Computed values

Task: estimate the DFT (r2SCAN) result for Ni₉RhIr₂ [C2/m].
Answer: volume per atom 12 Å^3/atom

Task: estimate the DFT (r2SCAN) result for U₃Rh₂HgZn₃ [P6̄2m].
Answer: volume per atom 20 Å^3/atom

Task: estimate the DFT (r2SCAN) result for GdNi₂Ge₂ [I4/mmm].
Answer: volume per atom 16 Å^3/atom

Task: estimate the r2SCAN+D4 result for Si₂H₄Cl₃ [P1].
Answer: volume per atom 21 Å^3/atom

Task: estimate the r2SCAN+rVV10 result for TaI2Br3 [C2/m].
Answer: volume per atom 34 Å^3/atom

Task: estimate the hybrid DFT (HSE06) result for LuAgCu4S4 [P2/c].
Answer: volume per atom 18 Å^3/atom

Task: estimate the r2SCAN+rVV10 result for Cs₂LiScCl₆ [R3̄m].
Answer: volume per atom 27 Å^3/atom
In the lab, it shows a volume of 27.66 Å³/atom (diffraction).

Q: What does r2SCAN+rVV10 give for Tl₂CdF₄ [I4/mmm]?
A: The volume per atom is 18 Å^3/atom.

Q: What does r2SCAN+U give for Ni₂NbO₃F₃ [Pmn2₁]?
A: The volume per atom is 11 Å^3/atom.

Task: estimate the r2SCAN+U result for LaNiO₃ [Pnma].
Answer: volume per atom 11 Å^3/atom
Experimentally, LaNiO3 (R-3c) has a volume of 11.25 Å³/atom (diffraction).

Q: What does DFT (r2SCAN) give for BaCuO2 [I4/mmm]?
A: The volume per atom is 15 Å^3/atom.

Task: estimate the DFT (r2SCAN) result for Ba₂Mn₂SnAs₄ [Pm].
Answer: volume per atom 29 Å^3/atom